formula & symmetry & method & result & expt. \\
\hline
Heusler CuAuZn$_2$ & - & DFT (r2SCAN) & atomic volume 14.2 Å^3/atom & volume 14.26 Å³/atom (diffraction) \\
KGa$_2$I$_3$Br$_4$ & P1 & r2SCAN+rVV10 & ρ 4.04 g cm⁻³; cohesive energy 2.74 eV/atom & - \\